Calculated properties

We ran DFT (r2SCAN) on La2Cu3ZnSn4 (P-4m2) (-0.75% biaxial strain in the (001) plane) and found that its strain normal to the (001) plane is 0.798 %.
We ran MS-PBEl on ZrMnGe (P6̄2m, #189) (uud spin arrangement) (remark: doubtful) and found that its energy relative to the parallel start is 157.5 meV per Mn atom.
When Fr₂KI₃ (P3̄m1, #164) (P3̄m1 configuration, 33% heteroatomic pairs) is calculated with DFT-PBEsol, the volume is 53.2 Å³ per atom.
When Ti₄CrN₅ (R3̄m, #166) is calculated with DFT (r2SCAN), the density is 5.530 g/cm³, the mean distance to the nearest neighbour is 2.103 Å, the lattice constant a is 2.993 Å, the lattice constant c is 36.39 Å and the mean distance from the Ti site to its 6 nearest neighbours is 2.118 Å.
When TaRhCo₂ (P4/mmm, #123) (under biaxial strain of -3% in the (100) plane) is calculated with DFT-PBEsol, the density of states within about 0.2 eV of the Fermi level is 0.895 states/eV per atom, the mean Fermi velocity is 3.014 10⁵ m/s, the energy relative to the unstrained cell is 32.57 meV/atom and the mean in-plane stress, positive in tension is -14.18 GPa.
We ran hybrid DFT (HSE06) on MnAs2O6 (P-31m) (spins parallel) and found that its calculated band gap is 2.79 eV.
We ran rev-vdW-DF2 on CdSn2O2Cl2 (C2/m) and found that its calculated smallest direct gap is 2.137 eV.
When Al₂Mo₅ (C2/m, #12) is calculated with DFT-PBEsol, the density of states within about 0.2 eV of the Fermi level is 0.739 states/eV per atom.
We ran B3PW91 on PbH₄ (I4̄3m, #217) and found that its calculated band gap is 7.06 eV.
We ran PET-OMat-S (machine-learned potential) on LaSb (P4/mmm, #123) and found that its energy of formation is -1.06 eV per atom. In experiments on LaSb (Fm-3m), the formation enthalpy is -261.1 kJ/mol (300 K, direct-reaction isoperibol calorimetry).
We ran DFT-PBEsol on hexagonal La₂O₃ (-1% axial strain in the [112̄0] direction) (remark: without LO-TO splitting) and found that its top optical phonon is 440 cm⁻¹. In experiments on unstrained La2O3 (P-3m1), the highest zone-centre phonon is 408 cm⁻¹ (single crystal, Raman spectroscopy).
We ran DFT (r2SCAN) on CoPt₂In₃ (P3̄m1, #164) (remark: doubtful: the cell is unstable against strain in DFT) and found that its shear modulus (Hill average) is 25.25 GPa, its Young's modulus (Hill average) is 71.06 GPa, its elastic constant C11 is 188.1 GPa, its elastic constant C12 is 122.3 GPa, its elastic constant C13 is 91.66 GPa and its elastic constant C33 is 170.3 GPa.